First-principles data

Task: estimate the PET-OMat-S (machine-learned potential) result for Fe2BiTiO6 (R3) (under uniaxial strain of -2.25% in the [11-20] direction).
Answer: volume 12 Å³/atom

Task: estimate the GFN1-xTB (tight binding) result for SiSn (Cm) (-1% uniaxial strain along [010]).
Answer: volume 27 Å³/atom

Task: estimate the PET-OMat-S (machine-learned potential) result for palladium diphosphide (C2/c).
Answer: volume 17 Å³/atom

Task: estimate the WC result for cubic lanthanum titanium trioxide (Pm-3m).
Answer: volume 12 Å³/atom
In experiments on LaTiO3 (Pm-3m), the volume is 12.05 Å³/atom (diffraction).